DFT results

r²SCAN predicts that tetragonal W5Si3 (pentatungsten trisilicide) in I4/mcm has an E_form of -0.16 eV/atom. Experiment gives it a formation enthalpy of -194.6 kJ/mol (298 K).

r²SCAN predicts that tetragonal intermetallic HfTi2Al5 in I4/mmm has an E_form of -0.46 eV/atom.

r2SCAN+rVV10 gives tetragonal intermetallic BaSn2Bi in P4/mmm an E_form of -0.45 eV/atom.

GGA-PBEsol gives monoclinic indium selenide (In6Se7) in P21/m an E_form of -0.48 eV/atom.

HSE gives Ca3In2O6 in Pmc21 an E_form of -2.36 eV/atom.

HSE predicts that tetragonal strontium titanium oxide (SrTi4O9) in P4/n has an E_form of -3.13 eV/atom.

r²SCAN gives orthorhombic NaNb3O8 (sodium triniobate) in Pmmn an E_form of -2.82 eV/atom.

r²SCAN gives orthorhombic intermetallic Nd2Pd3Pb5 in Cmc21 an E_form of -0.56 eV/atom.

GGA-PBEsol predicts that tetragonal InTe (indium(II) telluride) in I4/mcm has an E_form of -0.25 eV/atom. As measured, InTe (I4/mcm) has a formation enthalpy of -17.2 kcal/mol (298 K).

r²SCAN predicts that monoclinic Nb2Te2Se in C2/m has an E_form of -0.69 eV/atom.

r²SCAN gives RuAs4 in C2/m an E_form of -0.25 eV/atom.

r²SCAN predicts that tetragonal Zn2SiTe4 in I-42m has an E_form of -0.35 eV/atom.

r²SCAN predicts that cubic RhAsS in P213 has an E_form of -0.74 eV/atom.

r2SCAN+U gives monoclinic barium manganese ruthenium oxide (Ba3Mn2RuO9) in C2/m an E_form of -2.39 eV/atom.

r²SCAN gives monoclinic strontium magnesium cobalt nitride (SrMgCoN2) in C2/m an E_form of -0.57 eV/atom.

r²SCAN predicts that chalcopyrite SnMgP2 has an E_form of -0.41 eV/atom.

r2SCAN+rVV10 predicts that trigonal sodium platinum carbide (Na2PtC2) in P-3m1 has an E_form of -0.09 eV/atom.

r²SCAN predicts that monoclinic strontium ruthenium niobium oxide (Sr2RuNbO6) in P21/c has an E_form of -2.70 eV/atom.

HSE gives monoclinic Al2Cu2TeSe3 in C2 an E_form of -0.72 eV/atom.

r²SCAN gives ZrMo3N4 in Pm-3m an E_form of -0.58 eV/atom.

HSE gives monoclinic Pb2CrO5 (lead chromate oxide) in C2/m an E_form of -1.37 eV/atom. In experiments on it, the formation enthalpy is -1172 kJ/mol (298.15 K, acid solution calorimetry).

r²SCAN gives orthorhombic intermetallic Sr3Zn2Ga3 in Cmcm an E_form of -0.42 eV/atom.

r²SCAN gives Ba3ZnTa2O9 in P-3m1 an E_form of -3.11 eV/atom.

r²SCAN gives monoclinic titanium molybdenum carbide (Ti2Mo2C3) in C2/m an E_form of -0.62 eV/atom.